First-principles data

Calculations on RuCs$_4$O$_4$ [I4/m] with PBEsol+SOC (remark: not the ground state) yield a magnetic moment of 0.22 μB per atom.
With PBEsol, we obtain for the (10$\bar{1}$0) surface plane of FeTiP [P$\bar{6}$2m] (film thickness 5.1 Å) a magnetic moment of 0.34 μB per atom.
Calculations on MnPt3 [P63/mmc] with r2SCAN yield a magnetic moment of 1.08 μB per atom. Measurements on MnPt3 (Cu3Au type, Pm-3m) find a saturation moment per atom of 1.01 μB (0 K, ordered state).
With rev-vdW-DF2, we obtain for AlFeMnV [F$\bar{4}$3m] a magnetic moment of 0.24 μB per atom. Experimentally, AlFeMnV (F-43m) has a saturation moment per atom of 0.21 μB (quaternary Heusler with Fe/Mn disorder, 3 K, isothermal magnetization).
Calculations on V$_3$Ta$_3$SiGe$_2$ [P$\bar{6}$2m] with mBEEF yield a magnetic moment of 0.42 μB per atom.
With HISS, we obtain for the (100) surface plane of CuPd$_2$Fe [I4/mmm] (film thickness 7.8 Å) (remark: doubtful: the cells may be in different spin or electronic states, so their differences needn't come from the stated change) a magnetic moment of 1.00 μB per atom.
With HISS, we obtain for a (10-10)-oriented surface of Y6MnSn2 [#189] (slab thickness = 20.9 Å) a magnetic moment of 0.03 μB per atom.
With PBEsol, we obtain for Al$_3$CuCo$_3$Ag [P4mm] a magnetic moment of 0.44 μB per atom.
With PBEsol, we obtain for the (11$\bar{2}$0) surface plane of IrMnLiO$_6$ [P312] (film thickness 5.0 Å) a magnetic moment of 0.11 μB per atom.
With PBEsol+SOC, we obtain for ReBaF$_6$ [R$\bar{3}$m] a magnetic moment of 0.36 μB per atom.
Calculations on the (100) surface of Pd3Ni [I4/mmm] (3.8 Å film) with MS1 yield a magnetic moment of 0.53 μB per atom.
Calculations on the (11-20) surface of Mn3Fe2Co2 [R-3m] (3.6 Å film) with PBEsol (remark: doubtful) yield a magnetic moment of 1.44 μB per atom.
Calculations on the (11$\bar{2}$0) surface plane of PtMnGe [P$\bar{6}$m2] (film thickness 4.2 Å) with PBEsol yield a magnetic moment of 1.30 μB per atom.
Calculations on the (0001) surface plane of NiCo$_2$V [R$\bar{3}$m] (film thickness 6.0 Å) with PBEsol (remark: doubtful) yield a magnetic moment of 0.34 μB per atom.
Calculations on Ca2NiWO6 [P21/c] with vdW-DF-cx yield a magnetic moment of 0.20 μB per atom.
With LDA, we obtain for the (100) surface of Cs2IrCl4Br2 [I4/mmm] (11.1 Å film) a magnetic moment of 0.11 μB per atom.